Calculated properties

MS0 predicts that CsCrTe₂ (R3̄m) has a directionally averaged hole effective mass (harmonic mean) of 0.383 m_e and a largest atomic spin magnetic moment of 3.181 μB.
HSE gives a (001)-oriented Zr₈Cu surface (I4/mmm) (6.3 Å thick film) a work function Φ of 3.6 eV.
GAM gives Ag replacing Pt (14-fold site) in Pt₃NiAl₄ (P4/mmm) (substitution level 1/12) (remark: doubtful: it includes the strain energy of another functional's geometry) a substitution energy of 1.7 eV.
OFR2 predicts that Ag4Cd2SiGeS8 (Pm) has a threshold energy for strong absorption (10 per micrometer) of 2.787 eV, a reflectivity R(λ = 589 nm) of 23.10 %, an index of refraction at 589 nm of 2.833, an imaginary part of the refractive index at 589 nm of 0.210, an index of refraction at 193 nm of 2.174 and an imaginary part of the refractive index at 193 nm of 1.627.
GGA-PBEsol gives the (100) surface of ScInCrF6 (C2) (8.7 Å film) an E_vac − E_VBM of 4.8 eV.
r²SCAN predicts that HfZrAsP (P6̄m2) has a unit-cell edge length a of 3.737 Å, a lattice constant c of 12.63 Å, a crystal density of 8.168 g/cm3, a mean nearest-neighbour distance of 2.624 Å and a minimum distance between any two atoms of 2.563 Å.
HSE predicts that a (110)-oriented Cs₃BP₂ surface (C2/c) (6.6 Å thick film) has a conduction band minimum below the vacuum level of 1.1 eV.
PBEsol+DMFT gives a (110)-oriented Y₃Co₂Zn surface (P4/mmm) (7.1 Å thick film) a calculated energy band gap of 0.0 eV.
HSE gives ordered MgS₀.₇₅Te₀.₂₅ (P4̄m2) a median optical transition energy of 7.369 eV.
GGA-PBEsol predicts that P substituting for As in Pd3As (P1) (1 in 8) has a DOS within ~0.4 eV of E_F of 0.426 states/eV per atom.
HSE gives a (001)-cut slab of yttrium oxide (Y₂O₃) (approx. thickness 13 Å, Gd instead of the outermost Y) a calculated energy band gap of 3.2 eV.
DFT-LDA predicts that Ca₅PdAu₄ (P4/mmm) (remark: doubtful: it includes the strain energy of another functional's geometry) has a formation enthalpy of -0.8 eV/atom.
HSE gives a (010)-cut slab of La₃In₂ (approx. thickness 7 Å, Pb instead of the outermost In) a calculated energy band gap of 0.0 eV.
SCAN+rVV10 predicts that a (100)-oriented TaWAu surface (P4/nmm) (4.9 Å thick film) has a DOS within ~0.2 eV of E_F of 0.576 states/eV per atom.
GGA-PBEsol predicts that Ag₂Al (C2/c) has a volume per atom of 16 A^3/atom.
r²SCAN predicts that Cd₂ZnS₂Te (Cm) has a volume per atom of 26 A^3/atom.
HSE predicts that a (010)-oriented Sc₆PtCu₅ surface (Cmmm) (6.8 Å thick film) (remark: doubtful: it includes the strain energy of another functional's geometry) has a surface energy γ of 1.4 J/m².
mBEEF predicts that a neutral Pt vacancy (site 5 of 5) in NbMnPt14 (P4/mmm) (32-atom cell) has a DOS within ~0.4 eV of E_F of 0.972 states/eV per atom, a spin polarisation near the Fermi level of 6.61 % and a largest atomic spin magnetic moment of 4.155 μB.
TPSS gives a neutral Cu interstitial in Mg3ZnO4 (Imm2) (32-atom cell, from the pure elements) (remark: doubtful: it includes the strain energy of another functional's geometry) a formation enthalpy of 5.2 eV.
optB88-vdW predicts that La₂PdZnAs₂O₂ (P4̄m2) has a DOS within ~0.4 eV of E_F of 0.396 states/eV per atom.
GGA-PBEsol gives a neutral missing As atom (next to 4 In) in ordered In₀.₈Ga₀.₂As (I4̄) (40-site supercell, all Δμ = 0 relative to the elemental phases) a formation enthalpy of 2.4 eV.
r²SCAN predicts that Ce replacing Zr in Ruddlesden-Popper Ba₂ZrO₄ (substitution level 1/5) has a calculated largest gap near E_F of 2.744 eV and a calculated E_LUMO − E_HOMO of 2.744 eV.
r²SCAN predicts that a neutral Ge self-interstitial in SnGeSeTe (P3m1) (48-site supercell, all Δμ = 0 relative to the elemental phases) (remark: doubtful: the cells may differ in a second way, such as a distortion that only some of them made, so their differences needn't come from the stated change) has a formation enthalpy of 2.9 eV.
GGA-PBEsol predicts that a (110)-oriented FeIr₈ surface (I4/mmm) (11.4 Å thick film) has a DOS within ~0.2 eV of E_F of 1.094 states/eV per atom, a spin polarisation near the Fermi level of 4.98 % and a largest atomic spin magnetic moment of 2.090 μB.
HSE12 predicts that a (112̄0)-oriented La₂FeCoO₆ surface (R3̄) (10.9 Å thick film) has a largest atomic spin magnetic moment of 4.130 μB.
PET-OMat-S (machine-learned potential) gives Pd replacing Ag (site 1 of 3) in Sr₂Ag₄SnGe₃ (C222) (substitution level 1/12) a substitution energy of -0.8 eV.
r²SCAN+D3(BJ) predicts that a neutral missing Ba atom (site 1 of 2) in KBa₂TlI₆ (R3) (supercell of 30 atoms) has a total magnetization of the cell of 2 μB and a largest atomic spin magnetic moment of 0.230 μB.
HSE03 predicts that rhombohedral BiAlO₃ (R3c) has a calculated energy band gap of 3.8 eV.
r²SCAN predicts that a neutral interstitial N atom in HfRu₂FeC (P4/mmm) (supercell of 30 atoms) has a DOS within ~0.4 eV of E_F of 0.465 states/eV per atom.
DFT-LDA predicts that Au replacing Zn in CsCl-type YbZn (substitution level 1/16) (remark: doubtful: it includes the strain energy of another functional's geometry) has a substitution energy of -1.3 eV.
GGA-PBEsol predicts that manganese(II) nitride (Mn₃N₂) (P4/mmm) has a DOS within ~0.4 eV of E_F of 0.647 states/eV per atom and a largest atomic spin magnetic moment of 2.435 μB. Measurements on Mn3N2 (I4/mmm) find an ordered moment of 3.4 μB (for Mn, 11 K, neutron powder diffraction).
PET-OMAD-S (machine-learned potential) predicts that ordered PbSe₀.₅Te₀.₅ (C2/m) has a formation enthalpy of -0.4 eV/atom.